Calculated properties

Q: What does MACE-MPA-0 (machine-learned potential) give for lanthanum tantalate in Cmc21, #36 ((001)-plane biaxial strain: -3.6%)?
A: The strain energy per atom is 23.29 meV/atom and the average in-plane stress (σ_xx + σ_yy)/2 (tensile > 0) is -6.949 GPa.

Q: What does DFT-PBEsol give for GeAs2S2Te2 in Cm, #8?
A: The a-axis lattice constant is 13.00 angstrom, the unit-cell edge length b is 5.493 angstrom, the unit-cell parameter c is 11.20 angstrom, the density is 5.035 g/cc, the mean nearest-neighbour distance is 2.439 angstrom and the lattice parameter β (conventional cell) is 116.6 deg.

Task: estimate the PET-OMat-S (machine-learned potential) result for L12 PtFe3 in Pm-3m, #221.
Answer: E_f -0.08 eV atom⁻¹

Task: estimate the HSE06@PBE result for W3MoSe8 in Pmm2 (-0.8% uniaxial strain along [100]).
Answer: theoretical min. direct gap 1.521 eV

Task: estimate the PBE+D3(BJ) result for strontium bromide iodide in P4/nmm, #129 (external pressure of 0.5 GPa).
Answer: theoretical min. direct gap 3.135 eV
Experiment gives SrIBr (Pnma) at ambient pressure an optical gap of 5.7 eV (78 K).

Task: estimate the DFT (LDA) result for Pb3Ge2Te5 in R-3m, #166 (remark: doubtful: it includes the strain energy of another functional's geometry).
Answer: E_f -0.23 eV atom⁻¹

Q: What does PBEsol+D3(BJ) give for Hg2SeS in P-4m2?
A: The bulk modulus B_0 is 61 GPa.

Task: estimate the PET-MAD-S 1.6 (machine-learned potential) result for GaAl2H9 in P-3m1, #164 (remark: without LO-TO splitting).
Answer: highest-frequency Γ mode without LO–TO splitting 2105 1/cm